DFT results

Q: What does GW (G0W0@r2SCAN) give for CuAgAsO3 (Pc)?
A: The calculated energy gap is 1.8 eV.

Q: What does DFT (PBEsol) give for Cr4Ni3Pd2Pt (P4mm, No. 99) (remark: not the ground state)?
A: The calculated energy gap is 0.0 eV.

In experiments on NbRu3 (phase not stated), the band gap is 0 eV (a metal, no gap).
Task: estimate the MGGAC result for L12 NbRu3 (Pm-3m, No. 221).
Answer: calculated energy gap 0.0 eV

Q: What does rev-vdW-DF2 give for MoS3Se5W3 (P3m1, No. 156)?
A: The calculated energy gap is 0.2 eV.

Experiment gives MoSe2 (2H, P63/mmc) a band gap of 1.08 eV (300 K, photocurrent spectroscopy).
Q: What does GFN1-xTB (tight binding) give for MoSe2 (P-6m2) (remark: doubtful: it relaxed to a cell whose proportions differ from the given one's by over 8%)?
A: The calculated energy gap is 1.0 eV.

Q: What does DFT (PBEsol) give for Mg3Se4Te2Zn3 (P3m1, No. 156)?
A: The calculated energy gap is 1.0 eV.

Task: estimate the GLLB-SC result for AsBe2N3 (Cmc2_1, No. 36) (on the lattice of Be2PN3).
Answer: calculated energy gap 6.2 eV

Q: What does hybrid DFT (HSE06) give for Al7AsP2Sb4 (R3m, No. 160)?
A: The calculated energy gap is 1.0 eV.

Task: estimate the hybrid DFT (HSE06) result for CuBC4N4 (P-43m) (+2% biaxial strain in the (110) plane).
Answer: calculated energy gap 4.7 eV

Q: What does SCAN give for AuCoLa2Mg (P4/mmm, No. 123)?
A: The calculated energy gap is 0.0 eV.

Experiment gives La2Hf2O7 (amorphous) an optical gap of 5.45 eV (film, indirect, annealed at 900 C, transmittance Tauc plot).
Q: What does DFT (r2SCAN) give for La2Hf2O7 (C2/m)?
A: The calculated energy gap is 4.6 eV.

Task: estimate the AM05 result for TiSnO4 (I-4m2).
Answer: calculated energy gap 2.3 eV